DFT results

Task: estimate the isotropic Eliashberg theory in PBEsol result for YbCu4Cd (F-43m).
Answer: superconducting Tc within the isotropic approximation to Eliashberg theory 0.0 K

Q: What does r2SCAN give for LiTb3GeTe3 (Pm-3m)?
A: The density is 6.93 g/cm^3 and the N(EF) is 0.042 per eV per atom.

Q: What does optB86b-vdW give for BiBr2F (Cmcm)?
A: The ΔHf is -1.27 eV per atom.

Q: What does PBEsol give for Y3Ru (Pnma)?
A: The full-QHA αV/3 at 300 K (PBEsol) is 9.9 ppm/K and the PBEsol thermal expansion mode cancellation ratio −α_neg/α_pos at 300 K is 0.0 %.

Task: estimate the HSE06 result for ordered Cs1.5Na0.5Se (Cmcm).
Answer: calculated lowest direct bandgap 2.54 eV

Q: What does r2SCAN give for MgTlSb (P-62m)?
A: The average volume per atom is 28.4 Å^3/atom.

Task: estimate the r2SCAN result for Ac4Pt3 (I-43d).
Answer: ΔHf -1.10 eV per atom

Task: estimate the r2SCAN result for LuPO4 (R-3c) (spin-restricted).
Answer: average volume per atom 14.2 Å^3/atom
Experiment gives LuPO4 (I41/amd) a volume of 11.45 Å³/atom (diffraction).

Task: estimate the PBE result for Li2SbBr4 (I4/mmm).
Answer: ΔHf -0.99 eV per atom

Task: estimate the r2SCAN result for zinc-blende AlP (F-43m).
Answer: ΔHf -0.75 eV per atom
When AlP (F-43m) is measured, the formation enthalpy is -167 kJ/mol (zinc blende, 298 K).

Task: estimate the r2SCAN result for Y4C7 (P2_1/c).
Answer: average volume per atom 14.5 Å^3/atom

Task: estimate the r2SCAN result for AlB2-type YB2 (P6/mmm).
Answer: density 5.04 g/cm^3 and N(EF) 0.28 per eV per atom
Experimentally, it has a density of 5.07 g/cm³ (AlB2 type, X-ray density).

Task: estimate the r²SCAN, for the best-conducting or the mean polarisation result for SrRh2P2 (I4/mmm) (remark: above a zero of ε1 at 1.57 eV that is too damped to count).
Answer: ħω_p of the lowest plasmon (most conductive polarisation or polarisation average) 17.28 eV

Task: estimate the the Bethe-Salpeter equation (on r²SCAN's bands) result for Nb2OCl7 (Fmm2).
Answer: S1 exciton binding energy (BSE) 1.855 eV, energy separation from S1 to the first bright excitonic state 1322 meV, total oscillator strength of the lowest bright exciton 0.12 per nm³, lowest bright exciton oscillator strength for optimally polarised light 0.3 per nm³ and exciton singlet–triplet splitting 415.1 meV

Task: estimate the Boltzmann equation in PET-MAD, on a structure that the potential relaxed and DFT didn't result for Na2ZnNi2O6 (C2/m) (temperature: 300).
Answer: off-diagonal fraction κOD/κL at 300 K (phonon Boltzmann transport, MLFF) 4 %, MLIP-BTE ratio of four-phonon to total scattering for heat-conducting modes at T = 300 K 7 % and phonon mean-free-path at a normalised accumulated thermal conductivity of 0.5 at 300 K (Peierls–Boltzmann equation, ML interatomic potential) 28.9 nm

Q: What does HSE06 give for SrBrCl (P4/nmm)?
A: The calculated lowest direct bandgap is 5.65 eV, the density is 3.87 g/cm^3 and the ΔE vs. competing phases is 37 meV atom⁻¹.

Q: What does the Wannier-Mott model (on r²SCAN's masses and permittivity) give for Ca2NI (P6_3/mmc)?
A: The a_exc (Wannier-Mott) is 4.7 Å and the exciton binding energy in the hydrogenic Wannier model is 0.297 eV.

Q: What does PBEsol give for CuAl2-type AgIn2?
A: The logarithmically averaged phonon energy ħω_log is 8.0 meV, the London magnetic penetration depth of the defect-free crystal is 31 nm, the ξ_clean is 721 nm, the relative width of the superconducting gap distribution on the Fermi surface is 38 % and the twice the first moment of the Eliashberg function α²F(ω) is 56 meV².

Task: estimate the HSE06 with spin-orbit coupling result for epsilon-Zn(OH)2.
Answer: spin splitting at the bottom of the conduction band with the HSE06 hybrid functional 0.000 meV, HSE06+SOC band gap 4.93 eV, HSE06 spin-splitting energy ΔE at the VBM 0.000 meV, Rashba spin-orbit coupling parameter at the bottom of the conduction band in HSE06 0.00 eV Å, VBM Rashba splitting coefficient calculated with HSE06 0.01 eV Å and HSE06 lowest direct band gap minus fundamental band gap, both including spin–orbit coupling 0.00 eV

Q: What does PET-OMat, harmonic (on a structure that the potential relaxed and DFT didn't) give for TiFeH3 (Cmcm) (element: H)?
A: The lowest Γ-point optical phonon frequency from a machine-learned potential (negative if imaginary) is 138 1/cm, the ω_max(Γ) (MLIP, no LO-TO splitting) is 1680 1/cm, the lowest vibrational wavenumber among modes that double the unit cell (machine-learned force field, negative when imaginary) is 83 1/cm, the largest imaginary phonon frequency from a machine-learning potential (given as negative, 0 if none) is 0 1/cm, the phonon ω_max (MLIP) is 1698 1/cm and the average phonon frequency from a machine-learning interatomic potential is 754 1/cm.

Task: estimate the r2SCAN result for CdCN2 (R-3m).
Answer: electron effective mass 0.69 m_e

Q: What does r2SCAN give for RbGeCl3 (P2_13)?
A: The density is 2.48 g/cm^3, the ΔE vs. competing phases is 39 meV atom⁻¹ and the E_coh per atom is 3.18 eV per atom.

Task: estimate the PBE result for Ca2BeWN4 (I-4).
Answer: ΔHf -0.90 eV per atom

Q: What does r²SCAN+rVV10 give for ordered MoTe1.5Se0.5 (P3m1)?
A: The average volume per atom is 24.3 Å^3/atom.